First-principles data

tetragonal Sc3InN4 (No. 139) | DFT-r2SCAN | unit-cell parameter a: 4.547 Å | lattice parameter c: 9.123 Å | D_calc: 5.382 g/cm³ | mean nearest-neighbour distance: 2.248 Å | shortest interatomic distance: 2.203 Å
FeCo3, (001)-oriented film, ~8 Å slab cut parallel to {111} of the cubic parent structure, with Cu occupying the outermost Fe sites | vdW-DF-cx | work function φ: 4.90 eV
Ti4Si3Ge (P2/m), Al substituting for Si (site 2 of 3), under -1% of biaxial strain in the (001) plane (on the ordered crystal's own axes), 16.7% Al | DFT-PBE | D(E) averaged from about 0.4 eV below to about 0.4 eV above EF: 0.643 states/eV per atom
cubic Mg3P2 (No. 224), (111)-oriented surface, 10.4-Å-thick slab | DFT-PBEsol | E_vac − E_VBM: 4.36 eV
β-Y2Si2O7 | SevenNet-0 (machine-learned potential) | ΔEf: -3.26 eV per atom
AlSb (F-43m) | DFT (LDA) (remark: doubtful: it includes the strain energy of another functional's geometry) | ΔEf: -0.14 eV per atom; vs expt.: formation enthalpy = -0.2612 eV/atom (298 K, tabulated standard enthalpy)
orthorhombic TaNbN2 (No. 25), neutral antisite tantalum on the niobium sublattice (TaNb), periodic cell with 32 atoms | DFT-PBE | average outward breathing displacement of the defect's nearest neighbours: -0.010 Å | greatest distance moved by any host atom: 0.011 Å
2H-SiC (P63mc), N substituting for C, 1 in 18 | DFT (LDA) (remark: doubtful: it includes the strain energy of another functional's geometry) | energy of substitution: -0.56 eV
orthorhombic Fe2CoNi (No. 51) | DFT-PBEsol | D(E) averaged from about 0.4 eV below to about 0.4 eV above EF: 1.234 states/eV per atom | spin polarization near the Fermi level: -15.65 % | highest spin magnetic moment among all atomic sites: 2.469 μB
orthorhombic Cd2HgSTe2 (No. 44), (010)-oriented surface, 4.5-Å-thick slab | PBE0@PBE | E_vac − E_VBM: 6.07 eV
hexagonal Y3LuHf8Zr4 (No. 187) | MACE-MPA-0 (machine-learned potential) | elastic modulus C44: 38.27 GPa | maximum zone-centre vibrational frequency of the computational cell: 145.0 1/cm | excess enthalpy over a mechanical mixture of P-6m2 LuHf2Zr and P-6m2 YHf2Zr: 0.785 meV per atom | VRH Poisson's ratio: 0.291 | polycrystalline longitudinal sound velocity: 3.725 km s⁻¹ | transverse sound velocity vt of the polycrystalline aggregate: 2.021 km s⁻¹
monoclinic ScGa2Al3N6 (No. 12), neutral nitrogen-site vacancy (VN) (site 2 of 2), periodic cell with 36 atoms | DFT-PBE | average outward breathing displacement of the defect's nearest neighbours: -0.015 Å | greatest distance moved by any host atom: 0.203 Å
Zn3S2Se (R3) | PBE+D2 (remark: doubtful: it includes the strain energy of another functional's geometry) | ΔEf: -0.77 eV per atom
SnGe2 (P3m1), neutral F interstitial, 24-atom cell | DFT-PBE | D(E) averaged from about 0.4 eV below to about 0.4 eV above EF: 0.146 states/eV per atom
monoclinic Mn3Fe2Pt3Ni4 (No. 6) | DFT-r2SCAN (remark: not the ground state; doubtful: it includes the strain energy of another functional's geometry) | ΔEf: -0.22 eV per atom
orthorhombic Co2Ni2HfZrSi4 (No. 21) | DFT-PBE | computed Eg: 0.00 eV
TaS2, substitutional niobium impurity at the tantalum site (NbTa) in a sheet, biaxial ε∥ = +4%, doping level 1 in 12 | DFT-HSE06 (remark: doubtful: this k-mesh is coarse for a metal) | work function φ: 6.11 eV
monoclinic In2SbBi (No. 11), (010)-oriented surface, 7.2-Å-thick slab | DFT-PBE (remark: doubtful) | D(E) averaged from about 0.2 eV below to about 0.2 eV above EF: 0.503 states/eV per atom
orthorhombic NiCu2 (No. 71), (010)-oriented surface, 8.8-Å-thick slab | DFT-PBE (remark: doubtful) | D(E) averaged from about 0.2 eV below to about 0.2 eV above EF: 0.750 states/eV per atom
tetragonal Mn2NiZn (No. 123), (110)-oriented surface, 4.1-Å-thick slab | DFT-PBEsol | mean nearest-neighbour distance: 2.432 Å | separation of the film's two opposite outermost atomic planes: 2.165 Å | shortest interatomic distance: 2.387 Å
rhombohedral La2AlGaO6 (No. 148) | DFT-PBEsol | computed Eg: 4.30 eV
tetragonal TiMoC (No. 119) | DFT-r2SCAN | unit-cell parameter a: 4.267 Å | lattice parameter c: 8.535 Å | D_calc: 6.662 g/cm³ | mean nearest-neighbour distance: 2.040 Å | shortest interatomic distance: 1.993 Å
hexagonal TaNbC2 (No. 187), (11-20)-oriented surface, 7.5-Å-thick slab | PET-MAD-S 1.6 (machine-learned potential) | surface energy γ: 2.87 J m-2
Ti2NbAl3 (P-3m1) | MACE-MPA-0 (machine-learned potential) | K0: 123 GPa
orthorhombic MgTiN2 (No. 62), (001)-oriented surface, 10.7-Å-thick slab | DFT-r2SCAN | E_vac − E_VBM: 4.16 eV
tetragonal CeNi2SiGe (No. 107) | DFT-PBE (remark: without LO-TO splitting) | ω_max(Γ): 337 1/cm
PbSnSe2Te (R3m), sheet, 2 layers | r²SCAN+rVV10 (remark: doubtful) | work function φ: 4.88 eV
bcc Mo, (110)-oriented surface, 13.2-Å-thick slab | revPBE | D(E) averaged from about 0.2 eV below to about 0.2 eV above EF: 0.821 states/eV per atom
cubic Co2FeSi (No. 225), neutral cobalt-site vacancy (VCo), 32-atom host supercell, chemical potentials taken from the elemental phases | DFT (LDA) (remark: doubtful: it includes the strain energy of another functional's geometry) | ΔEf: 1.16 eV
CuBr2 (C2/m), Al substituting for Cu, under -0.8% of biaxial strain in the (001) plane, 16.7% Al | PBE+D3 (remark: doubtful: the average over energy may be far from the value at the Fermi level itself, and can even change the other way) | D(E) averaged from about 0.4 eV below to about 0.4 eV above EF: 0.625 states/eV per atom
TiZrCN (P4mm) | SevenNet-0 (machine-learned potential) | ΔEf: -1.29 eV per atom
anatase TiO2 (I41/amd), (110) surface, 6.7 Å film | DFT-PBEsol | E_vac − E_VBM: 6.54 eV; vs expt.: TiO2 (anatase, I41/amd): ionisation energy = 7.3 eV (valence band maximum relative to vacuum)